Computed values

Q: What does r2SCAN+rVV10 give for MgRu2Al3 [P4/mmm]?
A: The V/N is 15 Å^3/atom.

Q: What does HISS give for Zn [C2/m, no. 12]?
A: The V/N is 15 Å^3/atom.
As measured, Zn (P63/mmc) has a volume of 15.21 Å³/atom (diffraction).

Task: estimate the MACE-MPA-0 (machine-learned potential) result for PtMo₂Ti [P4₂/mmc, no. 131].
Answer: V/N 16 Å^3/atom

Q: What does PET-OMat-S (machine-learned potential) give for InZnAgMn [P4mm, no. 99] (uniaxially strained by -0.75% along [110]) (remark: doubtful: it relaxed to a cell whose proportions differ from the given one's by over 8%)?
A: The V/N is 17 Å^3/atom.

Task: estimate the LDA result for Ge₃Te₄ [R-3m, no. 166].
Answer: V/N 26 Å^3/atom

Task: estimate the r2SCAN result for ZnAgSbO₄ [I-4, no. 82].
Answer: V/N 16 Å^3/atom

Task: estimate the HSE06 result for Ba4SiGeTe8 [Pm].
Answer: V/N 38 Å^3/atom

Task: estimate the PBEsol result for AlIn₂ScN₄ [R3m, no. 160] (biaxially strained by +1% in the (0001) plane).
Answer: V/N 11 Å^3/atom

Q: What does GFN1-xTB (tight binding) give for Al₃Ga₂P₅ [R3m, no. 160] (P = 4 GPa)?
A: The V/N is 21 Å^3/atom.

Q: What does PET-OMat-S (machine-learned potential) give for AuAg₃Te₂ [R32, no. 155]?
A: The V/N is 26 Å^3/atom.
As measured, AuAg3Te2 (I4132) has a volume of 23.37 Å³/atom (diffraction).

Q: What does PET-OMAD-S (machine-learned potential) give for PtNiSc₂Sb₂ [P-4m2, no. 115]?
A: The V/N is 20 Å^3/atom.

Task: estimate the r2SCAN result for Ti2FeIr2PdAl2 [P-4m2] (+1% biaxial strain in the (001) plane).
Answer: V/N 14 Å^3/atom